[r2SCAN+rVV10] IrTe2 (iridium ditelluride) [C2/m, no. 12]: volume = 23.9 Å3/atom [experiment: IrTe2 (C2): volume 23.77 Å³/atom (100 K, diffraction)]
[r2SCAN+rVV10] MnSi2Te4 [R-3m]: volume = 25.6 Å3/atom
[r2SCANh] Ca7GaMo8O32 [P1]: volume = 12.9 Å3/atom
[r2SCAN meta-GGA] Sm3Ru [Pnma]: volume = 28.1 Å3/atom
[r2SCAN+U+rVV10] sarcopside-type nickel phosphate: volume = 10.5 Å3/atom [experiment: volume 10.65 Å³/atom (diffraction)]
[r2SCAN+rVV10] GaScZnO4 [R3m, no. 160]: volume = 11.2 Å3/atom
[r2SCAN meta-GGA] Al4RhSrSi2 [P4/mmm, no. 123]: volume = 18.4 Å3/atom
[r2SCAN meta-GGA] AgZnInSe3 [C2221]: volume = 26.1 Å3/atom
[r2SCANh] Ag40ZrSi7O32 [Cm]: volume = 14.3 Å3/atom
[r2SCAN+rVV10] NiAs-type cobalt monoantimonide: volume = 16.5 Å3/atom [experiment: volume 16.79 Å³/atom (diffraction)]
[r2SCAN meta-GGA] Ga3PdEr2 [Cm, no. 8]: volume = 19.3 Å3/atom
[r2SCAN+rVV10] SrCd2P2 [P-3m1]: volume = 23.6 Å3/atom
[r2SCAN+rVV10] NiMg2Sc2 [I4/mmm, no. 139]: volume = 19.9 Å3/atom
[r2SCAN meta-GGA] Co3La2SrO9 [P-1, no. 2]: volume = 11.3 Å3/atom
[r2SCANh] PbMg15C8 [F-43m, no. 216]: volume = 13.9 Å3/atom
[r2SCAN+rVV10] AuSr2P [R-3m, no. 166]: volume = 30.8 Å3/atom
[r2SCAN meta-GGA] BiSr3N [P63/mmc, no. 194]: volume = 29.7 Å3/atom
[r2SCAN+rVV10] Hg4Te3S [I-42m, no. 121]: volume = 32.3 Å3/atom
[r2SCAN+rVV10] Hf2Na6O7 [P-1, no. 2]: volume = 12.7 Å3/atom
[r2SCAN+rVV10] MoAg2Br6 [R-3, no. 148]: volume = 26.5 Å3/atom
[r2SCAN meta-GGA] Au5Pd7 [P4/mmm, no. 123], nonmagnetic calculation: volume = 16.0 Å3/atom
[r2SCAN+rVV10] RhLaI [P-3m1, no. 164]: volume = 31.4 Å3/atom
[r2SCAN meta-GGA] LiPd2Be [Fm-3m]: volume = 11.7 Å3/atom
[r2SCAN+rVV10] In8Te12Se3 [C2/c, no. 15]: volume = 33.2 Å3/atom